Calculated properties

Crystal & Space group & System & Method & Result & measured \\
\hline
WMoO$_{6}$ & - & two-dimensional crystal, biaxial strain ε$_{∥}$ = -2% & PBEsol & reciprocal of the direction-averaged inverse hole effective mass 1.153 m0; strain energy per atom 11.61 meV/atom; average in-plane stress (tensile positive) -5.161 N/m & - \\
Zr$_{3}$NbO$_{8}$ & P4/mmm & at 4.5 GPa & PET-MAD-S 1.6 (machine-learned potential) & mean atomic volume 10.6 A^3/atom & - \\
Fe4BiP & P4mm & - & PBE & ρ 8.901 g/cm3; mean nearest-neighbor separation 2.350 Å; length of lattice vector a 3.704 Å; c-axis lattice parameter 6.300 Å; mean Bi-site bond distance (CN = 9) 2.717 Å & - \\
rocksalt LaSe & - & - & PET-OMAD-S (machine-learned potential) & bulk elastic modulus 86 GPa & bulk modulus 74 GPa (powder, synchrotron X-ray diffraction in a diamond anvil cell) \\
LiBiO$_{3}$ & P2$_{1}$/c & lattice fixed to that of LiNbO$_{3}$ & HSE06 & calculated smallest valence-to-conduction band gap at the same k-point 2.219 eV & unstrained LiBiO3 (Pccn): optical gap 1.8 eV (diffuse reflectance) \\
Mn$_{5}$FeGe$_{2}$ & Amm2 & - & LDA & average DOS within approximately ±0.2 eV of the Fermi level 1.185 states/eV per atom; spin polarisation near the Fermi level 38.16 %; largest local spin magnetic moment μ$_{spin}$ 1.460 μB & - \\
Na$_{3}$LiS$_{4}$ & P-3m1 & +1.2% equibiaxial strain in (0001) & LDA & calculated energy gap 1.20 eV & - \\
AuPdSn2 & P-3m1 & on the lattice of AuInSn2 & PBEsol & average DOS within approximately ±0.2 eV of the Fermi level 0.458 states/eV per atom; Fermi-surface average of v$_{F}$ 8.058 10⁵ m/s & - \\